Experimentally, Ga2AlN3 (alloy, P63mc) has a band gap of 4.09 eV (film, photoluminescence peak). When the trigonal Ga2AlN3(11-20) surface (P3m1) (6.4 Å slab) is calculated with HSE06 hybrid DFT, the calculated smallest direct gap is 3.059 eV.

When rhombohedral KSn4P3O12 (R3c) is calculated with r2SCAN meta-GGA, the hole mass (harmonic mean over directions) is 2.209 m_e.

When triclinic W6Mo (P-1) is calculated with GFN1-xTB (tight binding), the volume is 17 Å³ per atom.

In experiments on Al2O3 (phase not stated), the electron affinity is 1.92 eV. We ran DFT (PBEsol) on the (100) surface of θ-Al2O3 (C2/m) (11.5 Å film) and found that its electron affinity is 2.6 eV.

Measurements on InP (zincblende, F-43m) find an electron affinity of 4.37 eV. We ran DFT (PBE) on the wurtzite InP(10-10) surface (P63mc) (14.6 Å slab) and found that its electron affinity is 4.3 eV.

When neutral Au on the Zr site in A15 Zr3Au (32-atom simulation cell) is calculated with DFT (PBEsol) (remark: doubtful: the average over energy may be far from the value at the Fermi level itself, and can even change the other way), the density of states within about 0.4 eV of the Fermi level is 0.953 states/eV per atom.

We ran DFT (PBE) on a neutral As vacancy (site 4 of 4) in Ga5PAs4 (Cm) (30-atom cell, from the pure elements) (remark: doubtful) and found that its formation energy is 2.8 eV.

When the monoclinic ordered AlP0.25As0.75(010) surface (Cm) (10.0 Å slab) is calculated with DFT-LDA, the electron affinity is 4.6 eV.

We ran DFT (PBE) on the orthorhombic Fe2RhCo(001) surface (Cmcm) (8.3 Å slab) and found that its density of states within about 0.2 eV of the Fermi level is 0.792 states/eV per atom, its spin polarisation near the Fermi level is -61.12 % and its largest spin moment on one atom is 3.057 μB.

When HfO2 (P21/c) is measured, the formation enthalpy is -1145 kJ/mol, or -3.955 eV/atom (298 K, Barin thermochemical tables). We ran DFT (PBE) on m-HfO2 (remark: doubtful: it includes the strain energy of another functional's geometry) and found that its formation energy is -3.6 eV per atom.

We ran r2SCAN+rVV10 on orthorhombic ordered Ga0.2Al0.8P (Imm2) and found that its volume is 20 Å³ per atom.

When an atomically thin sheet of O1-CoO2 (P-3m1) (2-layer) is calculated with r2SCAN+D3(BJ), the density of states within about 0.2 eV of the Fermi level is 0.653 states/eV per atom, the spin polarisation near the Fermi level is -98.72 % and the largest spin moment on one atom is 0.720 μB.

Experiment gives Si0.5Ge0.5 (alloy, amorphous) an optical gap of 1.43 eV (film, hydrogenated a-Si,Ge:H, about 50 at.% Ge, magnetron sputtered, Tauc plot). When the (11-20) surface of SiGe (P3m1) (4.0 Å film, hydrogen-capped) is calculated with rev-vdW-DF2, the calculated band gap is 2.2 eV.

We ran rev-vdW-DF2 on rhombohedral GeSb2S2Te2 (R3m) (remark: doubtful: it includes the strain energy of another functional's geometry) and found that its formation energy is -0.2 eV per atom.

We ran DFT (PBE) on the rhombohedral InAlPAs(11-20) surface (R3m) (6.2 Å slab) and found that its surface energy is 0.6 J/m².

We ran PBE+D3(BJ) on neutral Zn on the Sn site in rhombohedral SnZnSe2 (R3m) (pure-element reservoirs, 28-atom supercell) and found that its formation energy is 0.2 eV.

We ran DFT-LDA on rhombohedral BiSbTe3 (R3m) and found that its bulk modulus is 42 GPa.

When InGaAl2O6 (R3) is calculated with r2SCAN meta-GGA, the electron effective mass is 0.33 electron masses.

We ran DFT-LDA on neutral Ca on the Hf site in tetragonal CaMgHf2P4 (P4/mmm) (64-atom simulation cell) and found that its density of states within about 0.4 eV of the Fermi level is 0.302 states/eV per atom.

We ran r2SCAN meta-GGA on a neutral C interstitial defect in orthorhombic Sr2CrO4Cl (Pbcm) (32-atom simulation cell) (remark: doubtful) and found that its largest spin moment on one atom is 1.333 μB.

When monoclinic GdYIn2O6 (Cm) is calculated with DFT (PBEsol), the magnetic moment is 0.7 μB per atom.

When the trigonal Ca2NH(11-20) surface (P-3m1) (10.4 Å slab) is calculated with PET-OMAD-S (machine-learned potential), the surface energy is 1.0 J/m².

When O-site Cl (site 1 of 2) in rhombohedral YScO3 (R32) (substitution level 1/18) is calculated with DFT-LDA (remark: doubtful: it includes the strain energy of another functional's geometry), the substitution energy is 4.2 eV.

We ran HSE06@PBE on AlGaN2 (P-4m2) and found that its calculated widest gap near the Fermi level is 4.106 eV and its calculated gap between filled and empty levels is 4.106 eV.